DFT results

[r²SCAN] TiRuAl5 [P4/mmm]: a = 4.114 angstrom, unit-cell edge length c = 6.621 angstrom, density = 4.207 g cm⁻³, average nearest-neighbor distance ⟨dNN⟩ = 2.574 angstrom, min. Ru–1NN distance = 2.472 angstrom, longest Ru–neighbour distance in the first coordination sphere = 2.472 angstrom
[r²SCAN] Nb4Mo3Ni2 [P-3m1]: a = 4.433 angstrom, unit-cell edge length c = 8.291 angstrom, density = 9.144 g cm⁻³, average nearest-neighbor distance ⟨dNN⟩ = 2.650 angstrom, min. Nb–1NN distance = 2.655 angstrom, longest Nb–neighbour distance in the first coordination sphere = 3.194 angstrom
[PBEsol] CoPd [Pmma], (001) plane strained biaxially by +1.5%: a = 4.286 angstrom, cell length b = 2.676 angstrom, unit-cell edge length c = 4.493 angstrom, density = 10.66 g cm⁻³, average nearest-neighbor distance ⟨dNN⟩ = 2.559 angstrom, min. Co–1NN distance = 2.559 angstrom
[r²SCAN] Ti8V3CrIr4 [Pm-3m]: a = 6.201 angstrom, density = 9.450 g cm⁻³, average nearest-neighbor distance ⟨dNN⟩ = 2.658 angstrom
[PBEsol] LaMn2Si2N [Cmmm], -1% uniaxial deformation along [100]: a = 5.527 angstrom, cell length b = 5.601 angstrom, unit-cell edge length c = 5.337 angstrom, density = 6.412 g cm⁻³, average nearest-neighbor distance ⟨dNN⟩ = 2.238 angstrom, min. N–1NN distance = 1.967 angstrom
[r²SCAN] InGaAl2P4 [R3m]: a = 3.937 angstrom, unit-cell edge length c = 38.73 angstrom, density = 3.472 g cm⁻³, average nearest-neighbor distance ⟨dNN⟩ = 2.383 angstrom
[r²SCAN] MgZn4Se2Te3 [C2/m], under 1.5 GPa pressure: a = 13.12 angstrom, cell length b = 3.865 angstrom, unit-cell edge length c = 9.732 angstrom, density = 6.322 g cm⁻³, average nearest-neighbor distance ⟨dNN⟩ = 2.695 angstrom, mean Mg-site bond distance (CN = 6) = 2.799 angstrom
[r²SCAN] LiYbO2 [I41/amd]: a = 4.342 angstrom, unit-cell edge length c = 10.00 angstrom, density = 7.470 g cm⁻³, average nearest-neighbor distance ⟨dNN⟩ = 2.186 angstrom; vs expt.: a = 4.387, c = 10.067 Å (single crystal, diffraction)
[r²SCAN] WIr5 [Amm2]: a = 4.398 angstrom, cell length b = 2.758 angstrom, unit-cell edge length c = 14.35 angstrom, density = 21.84 g cm⁻³, average nearest-neighbor distance ⟨dNN⟩ = 2.709 angstrom, min. W–1NN distance = 2.712 angstrom
[HSE06+D3] Bi2Se2Te [R3m]: a = 4.210 angstrom, unit-cell edge length c = 30.01 angstrom, density = 7.606 g cm⁻³, average nearest-neighbor distance ⟨dNN⟩ = 2.960 angstrom, min. Se–1NN distance = 2.861 angstrom, longest Se–neighbour distance in the first coordination sphere = 3.093 angstrom; vs expt.: Bi2Se2Te (tetradymite structure, R-3m): density 7.94 g/cm³ (from X-ray cell)
[PBEsol] FeNi5Pt [Imm2]: a = 2.557 angstrom, cell length b = 3.492 angstrom, unit-cell edge length c = 17.71 angstrom, density = 11.43 g cm⁻³, average nearest-neighbor distance ⟨dNN⟩ = 2.436 angstrom
[HSE06] K2BaIrO4 [I-4m2]: a = 6.327 angstrom, unit-cell edge length c = 7.105 angstrom, density = 5.509 g cm⁻³, average nearest-neighbor distance ⟨dNN⟩ = 2.230 angstrom
[r²SCAN] Y4CoNi3Sn2 [Cm], (010) plane strained biaxially by -0.5%: a = 7.674 angstrom, cell length b = 7.594 angstrom, unit-cell edge length c = 7.145 angstrom, density = 6.856 g cm⁻³, average nearest-neighbor distance ⟨dNN⟩ = 2.617 angstrom, min. Sn–1NN distance = 2.732 angstrom
[r2SCAN+D3(BJ)] Mo3ReS6Te2 [Imm2]: a = 3.228 angstrom, cell length b = 25.90 angstrom, unit-cell edge length c = 5.619 angstrom, density = 6.516 g cm⁻³, average nearest-neighbor distance ⟨dNN⟩ = 2.453 angstrom, min. Re–1NN distance = 2.407 angstrom
[HSE06] CsNa2TaSe3S [Cm]: a = 9.293 angstrom, cell length b = 10.76 angstrom, unit-cell edge length c = 6.898 angstrom, density = 3.977 g cm⁻³, average nearest-neighbor distance ⟨dNN⟩ = 2.624 angstrom, lattice parameter β (conventional cell) = 130.4 degrees
[r²SCAN] WRu3 [Imm2], -3% uniaxial deformation along [001]: a = 2.779 angstrom, cell length b = 8.735 angstrom, unit-cell edge length c = 4.599 angstrom, density = 14.49 g cm⁻³, average nearest-neighbor distance ⟨dNN⟩ = 2.669 angstrom, min. Ru–1NN distance = 2.667 angstrom
[r²SCAN] Ag2CuIn [P3m1], under 8 GPa pressure: a = 2.905 angstrom, unit-cell edge length c = 8.890 angstrom, density = 10.07 g cm⁻³, average nearest-neighbor distance ⟨dNN⟩ = 2.709 angstrom, min. In–1NN distance = 2.715 angstrom, longest In–neighbour distance in the first coordination sphere = 2.945 angstrom
[r2SCAN+D3(BJ)] SbSe [Imm2], -1.5% biaxial strain in the (010) plane: a = 3.866 angstrom, cell length b = 14.36 angstrom, unit-cell edge length c = 4.082 angstrom, density = 5.883 g cm⁻³, average nearest-neighbor distance ⟨dNN⟩ = 2.666 angstrom, min. Sb–1NN distance = 2.666 angstrom
[r²SCAN] YLuAl2O6 [P-3m1], +1% uniaxial deformation along [1-100]: a = 3.438 angstrom, unit-cell edge length c = 11.39 angstrom, density = 5.932 g cm⁻³, average nearest-neighbor distance ⟨dNN⟩ = 1.925 angstrom, min. Al–1NN distance = 1.806 angstrom, longest Al–neighbour distance in the first coordination sphere = 1.990 angstrom
[PBEsol] Ca2CrO4 [I4/mmm], alternating spin-up and spin-down (001) planes: a = 3.662 angstrom, unit-cell edge length c = 11.92 angstrom, density = 4.075 g cm⁻³, average nearest-neighbor distance ⟨dNN⟩ = 1.985 angstrom
[HSE06+D3] C9H8ClNO3 [P-1]: a = 6.655 angstrom, cell length b = 7.422 angstrom, unit-cell edge length c = 10.91 angstrom, density = 1.506 g cm⁻³, average nearest-neighbor distance ⟨dNN⟩ = 1.164 angstrom, min. N–1NN distance = 1.271 angstrom; vs expt.: a = 6.796, b = 7.386, c = 10.817 Å (single crystal, 120 K, single-crystal X-ray diffraction, on the paper's own axes)
[r²SCAN] Co2Pd6Ni [Fmmm], (001) plane strained biaxially by -1.5%: a = 3.779 angstrom, cell length b = 11.07 angstrom, unit-cell edge length c = 11.75 angstrom, density = 11.02 g cm⁻³, average nearest-neighbor distance ⟨dNN⟩ = 2.571 angstrom, min. Pd–1NN distance = 2.570 angstrom
[r²SCAN] α-NbPt3, (001) plane strained biaxially by -0.5%: a = 4.567 angstrom, cell length b = 5.544 angstrom, unit-cell edge length c = 4.921 angstrom, density = 18.07 g cm⁻³, average nearest-neighbor distance ⟨dNN⟩ = 2.768 angstrom, min. Pt–1NN distance = 2.766 angstrom; vs expt.: NbPt3 (Pmmn): a = 4.564, b = 5.534 Å (cell quoted from ICSD 645212, on the paper's own axes)
[HSE06] PbZn2O3 [Immm], at 5 GPa: a = 3.324 angstrom, cell length b = 4.214 angstrom, unit-cell edge length c = 10.46 angstrom, density = 8.751 g cm⁻³, average nearest-neighbor distance ⟨dNN⟩ = 2.105 angstrom, min. Zn–1NN distance = 1.966 angstrom
[r²SCAN] YNi4B [P6/mmm], under 7.5 GPa pressure: a = 4.880 angstrom, unit-cell edge length c = 6.803 angstrom, density = 7.917 g cm⁻³, average nearest-neighbor distance ⟨dNN⟩ = 2.211 angstrom, min. B–1NN distance = 2.006 angstrom, longest B–neighbour distance in the first coordination sphere = 2.006 angstrom
[HSE06] Ca8Bi3AsO2 [Amm2]: a = 6.622 angstrom, cell length b = 6.622 angstrom, unit-cell edge length c = 16.50 angstrom, density = 4.841 g cm⁻³, average nearest-neighbor distance ⟨dNN⟩ = 2.674 angstrom
[r²SCAN] antiperovskite Ca3SnO: a = 4.827 angstrom, density = 3.765 g cm⁻³, average nearest-neighbor distance ⟨dNN⟩ = 2.613 angstrom, min. Sn–1NN distance = 3.413 angstrom, longest Sn–neighbour distance in the first coordination sphere = 3.413 angstrom; vs expt.: a = 4.83 Å (cubic antiperovskite)
[r²SCAN] Mo3Al2C [P4132], -0.8% uniaxial strain along [111]: a = 6.851 angstrom, density = 7.309 g cm⁻³, average nearest-neighbor distance ⟨dNN⟩ = 2.280 angstrom, min. Al–1NN distance = 2.545 angstrom, mean ε_trans = 0.270 %; vs expt.: unstrained Mo3Al2C (beta-Mn type cubic, P4332): a = 6.868 Å (single crystal, 298 K, single-crystal X-ray diffraction)
[HSE06] Sb2S3 [R-3c], at 1.5 GPa: a = 7.475 angstrom, unit-cell edge length c = 16.41 angstrom, density = 4.263 g cm⁻³, average nearest-neighbor distance ⟨dNN⟩ = 2.541 angstrom, min. Sb–1NN distance = 2.541 angstrom, longest Sb–neighbour distance in the first coordination sphere = 3.013 angstrom; vs expt.: Sb2S3 (stibnite, Pnma) at ambient pressure: density 4.63 g/cm³ (specific gravity of mineral)
[r²SCAN] CoIr3Ge2 [P-6m2], under 8 GPa pressure: a = 4.125 angstrom, unit-cell edge length c = 5.422 angstrom, density = 16.23 g cm⁻³, average nearest-neighbor distance ⟨dNN⟩ = 2.460 angstrom, min. Ge–1NN distance = 2.382 angstrom, longest Ge–neighbour distance in the first coordination sphere = 2.382 angstrom
[r2SCAN+D3(BJ)] W2MoSe6 [P-6m2]: a = 3.300 angstrom, unit-cell edge length c = 20.16 angstrom, density = 8.189 g cm⁻³, average nearest-neighbor distance ⟨dNN⟩ = 2.529 angstrom, min. Mo–1NN distance = 2.526 angstrom, longest Mo–neighbour distance in the first coordination sphere = 2.526 angstrom
[r²SCAN] Sc2In3AlN6 [P3m1]: a = 3.196 angstrom, unit-cell edge length c = 15.65 angstrom, density = 6.539 g cm⁻³, average nearest-neighbor distance ⟨dNN⟩ = 2.236 angstrom